Simulation summary

DFT-LDA predicts that tetragonal Mg2ZnO3 (space group I4/mmm) (-1.6% [100] uniaxial strain) has an energy relative to the unstrained cell of 2.327 meV/atom and a uniaxial stress, positive in tension of -5.075 GPa.

RPBE predicts that hexagonal Zn2InAlO5 (space group P63/mmc) (remark: doubtful: it includes the strain energy of another functional's geometry) has a formation energy of -1.74 eV/atom.

MACE-MPA-0 (machine-learned potential) predicts that ScAl3O6 (space group Cm) has a lowest optical phonon at the zone centre (negative if imaginary) of 122.9 cm⁻¹.

DFT (r2SCAN) predicts that monoclinic WAl4 (space group Cm) has a shortest distance from Al to its first shell of neighbours of 2.538 Å and a longest distance from Al to its first shell of neighbours of 3.312 Å.

DFT (PBEsol) gives tetragonal HfZr3O8 (space group P-4m2) (-2.4% [001] uniaxial strain, lateral dimensions fixed) a theoretical band gap of 3.86 eV.

RPBE predicts that Zn7Mg (space group P-6m2) has a density of states within about 0.2 eV of the Fermi level of 0.226 states/eV per atom.

DFT (PBEsol) predicts that LaCrGe2 (space group Cmcm) has a magnetic moment of 0.84 μB/atom.

GLLB-SC predicts that ZrI4 (space group P2/c) (at 6 GPa) has a theoretical band gap of 1.78 eV.

DFT (PBE) gives RuGeO4 (space group Cmmm) a volume of 10.4 Å³/atom.

DFT (PBEsol) predicts that rhombohedral FeCo3Si4 (space group R3) has a volume of 10.6 Å³/atom.

PET-OMAD-S (machine-learned potential) predicts that orthorhombic WMo2N3 (space group Cmc21) (-0.75% isotropic strain within the (001) plane) has a volume of 9.7 Å³/atom.

PBE+D3(BJ) predicts that ScVSe2Te2 (space group P-6m2) (+2% biaxial strain in the (0001) plane) has a lattice constant a of 3.493 Å, a lattice constant c of 13.51 Å, a density of 5.921 g/cm³, a mean distance to the nearest neighbour of 2.719 Å, a shortest distance from Sc to its first shell of neighbours of 2.898 Å and a longest distance from Sc to its first shell of neighbours of 2.898 Å.

In the lab, Cu (Fm-3m) shows a C44 of 75 GPa (single crystal, 300 K). optB86b-vdW predicts that Cu (space group Fm-3m) has an elastic constant C44 of 82.82 GPa.

TPSS predicts that Sr2TiSnO6 (space group P4/mmm) (+3.38% shear strain between [001] and [100]) (remark: doubtful) has an electron effective mass of 1.83 m_e.

PET-OMat-S (machine-learned potential) gives PtAg3 (space group Pnnm) (remark: without LO-TO splitting) a highest zone-center phonon of 178 cm-1.

DFT (PBEsol) gives monoclinic Mo3Ru3Al5 (space group Cm) a volume of 14.5 Å³/atom.

GFN1-xTB (tight binding) gives tetragonal CoNiSi4 (space group P4/mmm) a lowest optical phonon at the zone centre (negative if imaginary) of -36.03 cm⁻¹.

Experimentally, GaAl2N3 (alloy, P63mc) has a band gap of 4.87 eV (film, optical transmittance and reflectance). HSE03 predicts that GaAl2N3 (space group Cm) (Cm order with 39% unlike pairs) has a theoretical smallest direct gap of 4.178 eV.

HSE03 gives monoclinic Ta3VO10 (space group Pm) (+2.4% isotropic strain within the (001) plane) a theoretical smallest direct gap of 2.809 eV.

DFT (PBE) gives ZnHgSe2 (space group P-4m2) a formation energy of -0.46 eV/atom.

DFT (r2SCAN) predicts that ZrTiSi2 (space group Cmmm) (remark: doubtful: it includes the strain energy of another functional's geometry) has a formation energy of -0.50 eV/atom.

As measured, AlP (zincblende, F-43m) at ambient pressure has a static permittivity of 9.8 (298 K). r2SCAN+D3(BJ) gives wurtzite AlP (space group P63mc) (at 0.5 GPa) a static dielectric constant of 9.5.

In the lab, CsBr (Pm-3m) at ambient pressure shows a band gap of 7.3 eV. GW (G₀W₀@PBE) gives CsCl-type CsBr (space group Pm-3m) (at 1 GPa) a theoretical band gap of 6.68 eV.

PET-OMat-S (machine-learned potential) gives tetragonal Mn3ZnF8 (space group P-42m) an elastic constant C44 of 12.25 GPa, a Poisson's ratio (Hill average) of 0.392, a longitudinal speed of sound in a polycrystal of 5.108 km/s, a transverse speed of sound in a polycrystal of 2.152 km/s and an elastic Debye temperature of 315.2 K.

PBE+D3(BJ) gives monoclinic Mo4Se5Te3 (space group Pm) (-1% isotropic strain within the (001) plane) a lattice constant a of 5.750 Å, a lattice constant b of 3.326 Å, a lattice constant c of 13.29 Å, a density of 7.587 g/cm³, a mean distance to the nearest neighbour of 2.569 Å and a shortest distance from Mo to its first shell of neighbours of 2.519 Å.

PBE+D3(BJ) predicts that trigonal SnTiSe4 (space group P-3m1) has a formation energy of -0.70 eV/atom.

PET-OMat-S (machine-learned potential) predicts that trigonal YScInN3 (space group P3m1) (-0.8% isotropic strain within the (10-10) plane) has an energy relative to the unstrained cell of 1.778 meV/atom and a mean in-plane stress, positive in tension of -2.748 GPa.

DFT (PBE) gives Al3RhN (space group Pm-3m) a bulk modulus of 163 GPa.

MACE-MPA-0 (machine-learned potential) predicts that trigonal HfV5CN5 (space group P3m1) has a volume of 9.6 Å³/atom.

DFT (PBE) gives monoclinic CsRbSc2Se4 (space group C2/m) (-1% [001] uniaxial strain) (remark: doubtful) an electron effective mass of 0.64 m_e.

DFT (PBE) predicts that monoclinic Sr2InTaO6 (space group C2/m) (+3% biaxial (100) strain at constant perpendicular cell length) has an energy relative to the unstrained cell of 24.20 meV/atom and a mean in-plane stress, positive in tension of 8.792 GPa.

PBE+D3(BJ) gives trigonal GeSSe (space group P3m1) (at the lattice parameters of SnSSe) a mean distance to the nearest neighbour of 2.569 Å and a mean distance from the Ge site to its 6 nearest neighbours of 2.581 Å.